Calculations on PdF2 [I4_1/amd, No. 141] with DFT-PBE yield a near-Fermi-level density of states (DOS, window half-width ≈ 0.2 eV) of 0.707 states/eV per atom.

With DFT-r2SCAN, we obtain for MoP [P-6m2] a near-Fermi-level density of states (DOS, window half-width ≈ 0.2 eV) of 0.372 states/eV per atom and a mean carrier speed at the Fermi energy of 6.416 10⁵ m/s.

With PW91, we obtain for a sheet of Cr3Se4 (-1% uniaxial strain along a shortest lattice vector) a near-Fermi-level density of states (DOS, window half-width ≈ 0.2 eV) of 0.476 states/eV per atom, a spin polarization P close to the Fermi level of 91.89 % and a maximum local spin moment of 3.343 μB.

Calculations on TaNbC2 [P-6m2] with DFT-PBE yield a near-Fermi-level density of states (DOS, window half-width ≈ 0.2 eV) of 0.217 states/eV per atom.

Experimentally, unstrained LaFeNi4 (alloy, P6/mmm) has an ordered moment of 2.11 μB (for Fe, 20 K, neutron powder diffraction). With DFT-PBEsol, we obtain for LaFeNi4 [P-6m2, No. 187] (under biaxial strain of +2.4% in the (11-20) plane) a near-Fermi-level density of states (DOS, window half-width ≈ 0.2 eV) of 1.039 states/eV per atom, a spin polarization P close to the Fermi level of -60.26 %, a maximum local spin moment of 2.549 μB, an E_strained − E_unstrained of 11.71 meV per atom and a mean biaxial stress (tension positive) of 5.538 GPa.

Calculations on Nb6CN2 [P-3m1, No. 164] (under biaxial strain of -3% in the (0001) plane) with WC (remark: doubtful: the average over energy may be far from the value at the Fermi level itself, and can even change the other way) yield a near-Fermi-level density of states (DOS, window half-width ≈ 0.2 eV) of 0.467 states/eV per atom.

Calculations on ScVSi2 [Pmma] (at 2.5 GPa) with DFT-PBEsol yield a near-Fermi-level density of states (DOS, window half-width ≈ 0.2 eV) of 0.884 states/eV per atom.

With rev-vdW-DF2, we obtain for HfZrTiN3 [P3m1, No. 156] (-1% axial strain in the [0001] direction) a near-Fermi-level density of states (DOS, window half-width ≈ 0.2 eV) of 0.348 states/eV per atom.

Calculations on GaSb [I-4m2, No. 119] (-2.25% strain along [110], no Poisson relaxation) with LAK yield a near-Fermi-level density of states (DOS, window half-width ≈ 0.2 eV) of 0.388 states/eV per atom, a mean carrier speed at the Fermi energy of 12.01 10⁵ m/s and a uniaxial stress (+ tensile, − compressive) of -2.319 GPa.

Calculations on TaVN2 [P-6m2, No. 187] (under biaxial strain of +2% in the (0001) plane) with r²SCAN+SOC yield a near-Fermi-level density of states (DOS, window half-width ≈ 0.2 eV) of 0.071 states/eV per atom.

With DFT-r2SCAN, we obtain for simple cubic Bi [Pm-3m] a near-Fermi-level density of states (DOS, window half-width ≈ 0.2 eV) of 0.549 states/eV per atom.

Calculations on SnSi4 [C2/m, No. 12] with DFT-PBE yield a near-Fermi-level density of states (DOS, window half-width ≈ 0.2 eV) of 0.201 states/eV per atom.